Calculated properties

Compound; Symmetry; System; Theory; Remark; Result; observed
TlGaF6; R-3; -; HSE06; -; "calculated largest spacing between adjacent energy levels near the Fermi level 4.993 eV; calculated E_LUMO − E_HOMO 4.993 eV"; -
Mg3Pb5S8; Amm2; Be_Mg center (site 1 of 2), 1 in 6; HSE06; -; "calculated largest spacing between adjacent energy levels near the Fermi level 1.920 eV; calculated E_LUMO − E_HOMO 1.920 eV"; -
K3YCl6; R-3; F_Cl center, 1 in 18; PBEsol; -; "calculated largest spacing between adjacent energy levels near the Fermi level 5.301 eV; calculated E_LUMO − E_HOMO 5.301 eV"; -
Ag2SeO3; P21/c; -; r2SCAN; -; "calculated largest spacing between adjacent energy levels near the Fermi level 2.192 eV; calculated E_LUMO − E_HOMO 2.192 eV"; band gap = 3.72 eV (powder, diffuse reflectance)
NaLaHf2O6; Imm2; Nb_Hf center, 1 in 8; DD-PBE0; -; "calculated largest spacing between adjacent energy levels near the Fermi level 3.306 eV; calculated E_LUMO − E_HOMO 2.177 eV; total magnetic moment per cell 1 μ_B; maximum local spin moment 0.503 μ_B"; -
O1-NiO2; -; Zr_Ni center, 1 in 9; HSEsol; -; "calculated largest spacing between adjacent energy levels near the Fermi level 2.312 eV; calculated E_LUMO − E_HOMO 2.312 eV"; -
CuGaW2O8; C2/c; P substituting for O (next to 1 Cu and 2 W), 1 in 32; r2SCAN; -; "calculated largest spacing between adjacent energy levels near the Fermi level 0.455 eV; calculated E_LUMO − E_HOMO 0.455 eV"; -
chalcopyrite silver gallium telluride; -; substitutional Be on the Ag site, 1 in 8; HSE06; -; "calculated largest spacing between adjacent energy levels near the Fermi level 1.044 eV; calculated E_LUMO − E_HOMO 0.000 eV"; undoped AgGaTe2 (I-42d): band gap = 1.32 eV
KHClI; #6; potassium-site rubidium, 1 in 8; r2SCAN; -; "calculated largest spacing between adjacent energy levels near the Fermi level 4.547 eV; calculated E_LUMO − E_HOMO 4.547 eV"; -
PbBiO2F; P2_1/m; V_O (q = 0) center (next to 1 Bi and 3 Pb), 30-atom cell; HSE06; -; "calculated largest spacing between adjacent energy levels near the Fermi level 1.568 eV; calculated E_LUMO − E_HOMO 1.227 eV"; -
M-YTaO4; C2/c; Mn substituting for Ta, 1 in 4; DD-RSH-CAM; -; "calculated largest spacing between adjacent energy levels near the Fermi level 3.468 eV; calculated E_LUMO − E_HOMO 3.468 eV; total magnetic moment per cell 2 μ_B; maximum local spin moment 2.912 μ_B"; undoped YTaO4 (C2/c): band gap = 5.0 eV (transmittance)
ordered In0.2Al0.8P; I-4; O_P center (next to 4 Al), 1 in 15; PBEsol; doubtful: the moment doesn't fit the electron count, so bands are partly filled on this k-mesh; "calculated largest spacing between adjacent energy levels near the Fermi level 1.139 eV; calculated E_LUMO − E_HOMO 0.000 eV"; -